First-principles data

PtNiAl₃ (space group P3m1), +1% (0001) biaxial strain by GGA-PBE -> mean atomic volume 15.4 A^3/atom
HfSnO4 (space group Cmmm), +2.4% uniaxial strain along [001] by HSE06@PBE -> theoretical Eg^dir 4.051 eV
β-Li3N (space group P63/mmc) by GGA-PBE -> ⟨ε∞⟩ 5.335, n_avg (long-wavelength limit, mean over directions) 2.310, ne − no 0.171; vs expt.: Li3N (P6/mmm): refractive index 2.12 (at 589 nm, only one index listed)
HfNi2Si2 (space group I4/mmm), +0.8% biaxial strain in the (001) plane by GGA-PBEsol -> DOS within ~0.2 eV of EF 0.518 states/eV per atom
rocksalt cobalt monohydride by r²SCAN -> net magnetic moment μ 0.71 μ_B/atom
FeCl2, sheet by GGA-PBEsol -> work function 5.39 eV
K₄GeCS₆ (space group P6̄2m) by PBE+D3(BJ) (remark: doubtful) -> hole eff. mass (directional harmonic avg.) 3.415 m_0
tantalum pentoxide (space group Cmmm), under uniaxial strain of -3% in the [100] direction by GGA-PBE (remark: doubtful) -> average electron effective mass 0.58 m_0
barium zinc fluoride (space group R3̄m) by LDA -> mean atomic volume 14.0 A^3/atom; vs expt.: BaZnF4 (Cmc21): volume 14.79 Å³/atom (10 K, diffraction)
PtNi₃GeSi₃ (space group Pm), under uniaxial strain of -1.5% in the [100] direction by GGA-PBEsol -> lattice parameter a 5.186 Å, b lattice parameter 3.456 Å, cell parameter along the c axis 5.740 Å, ρ 8.523 g/cm³, mean distance to the closest neighbouring atom 2.315 Å, shortest Ge–neighbor distance in the first coordination shell 2.359 Å
KLaZr₂O₆ (space group Pmm2) by GGA-PBEsol (remark: doubtful) -> hole eff. mass (directional harmonic avg.) 2.086 m_0
Pd₄Ni₃ (space group R3̄m), ferromagnetic (112̄0) sheets with alternating magnetization by GGA-PBEsol -> ρ 11.03 g/cm³, mean distance to the closest neighbouring atom 2.518 Å
AgAl₃ (space group P4/mmm) by LDA (remark: doubtful) -> mean Fermi speed 9.710 10⁵ m/s
VTaO₄ (space group Cmc2₁) by r2SCANh (remark: not the ground state) -> net magnetic moment μ 0.33 μ_B/atom
NiHg₄ (space group Im3̄m), under an applied pressure of 6 GPa by r²SCAN -> lattice parameter a 5.954 Å, ρ 13.55 g/cm³, mean distance to the closest neighbouring atom 2.578 Å, shortest Ni–neighbor distance in the first coordination shell 2.578 Å, maximum distance from Ni to its first-shell neighbors 2.578 Å, change in cell volume -6.959 %; vs expt.: NiHg4 (cI10, Im-3m) at ambient pressure: a = 6.01 Å
LaYCu2Sb4 (space group P4mm), -2.4% uniaxial strain along [100] by r2SCAN+rVV10 -> theoretical electronic band gap 0.00 eV